Computed values

rhombohedral CdZnSeTe [#160], -3.6% biaxial strain in the (10-10) plane by GGA-PBE (remark: without LO-TO splitting) → top zone-centre optical mode 212 cm-1
trigonal GaInBN₃ [#156] by PBEsol0 → calculated electronic band gap 2.68 eV
cubic Li₃As (lithium arsenide) [#225] by PW91 → bulk modulus B_0 37 GPa
rhombohedral Bi₂Sb₂S₃Te₃ [#160], +3% biaxial strain in the (001) plane by HSE06 (remark: doubtful: the step to a band edge, which was taken from another method's bands, may not hold here) → calculated minimum direct energy gap 0.416 eV
GeCrTe₃, two-dimensional crystal by rSCAN → maximum spin magnetic moment on a single atom 3.233 μ_B
hexagonal MoSSe [#186], +0.8% uniaxial strain along [1-100] by GFN1-xTB (tight binding) (remark: doubtful: it relaxed to a cell whose proportions differ from the given one's by over 8%; without LO-TO splitting) → top zone-centre optical mode 364 cm-1; vs measured: MoSSe (Janus 2H-type monolayer, P3m1): highest zone-centre phonon 441 cm⁻¹ (monolayer, 298 K, Raman)
tetragonal BVO₄ [#82], at 2 GPa by HSE06 → calculated electronic band gap 4.51 eV
Li2V3InO8 [C2/m] by PBE+U → maximum spin magnetic moment on a single atom 1.850 μ_B
NiB [P63/mmc], +1% biaxial strain in the (0001) plane by GGA-PBEsol → a-axis lattice constant 3.376 Å, lattice parameter c 3.405 Å, density 6.866 g/cm³, mean nearest-neighbour (NN) spacing 1.915 Å, distance from nickel to the closest atom in its first coordination shell 2.127 Å, first-shell Ni bond distance (max.) 2.127 Å; vs measured: unstrained NiB (CrB type, Cmcm): density 7.13 g/cm³
orthorhombic SnSi₄Ge₅ [#44] by PET-OMAD-S (machine-learned potential) (remark: without LO-TO splitting) → top zone-centre optical mode 392 cm-1
GeO2 [Pa-3] by PET-OMat-S (machine-learned potential) → v_L (polycrystal) 8.065 km s⁻¹, aggregate shear-wave velocity V_S 4.664 km s⁻¹, Debye temperature Θ_D from the average sound velocity 740.2 K; vs measured: GeO2 (rutile, P42/mnm): longitudinal speed of sound 8.56 km/s (293 K, Hill average of single-crystal elastic constants, ultrasonic pulse), transverse speed of sound 4.85 km/s (polycrystal), Debye temperature 773.3 K (293 K, from elastic constants, Hill average of single-crystal elastic constants, ultrasonic pulse)
cubic Ba₂PSbO₆ [#225] by GGA-PBEsol → bulk modulus B_0 153 GPa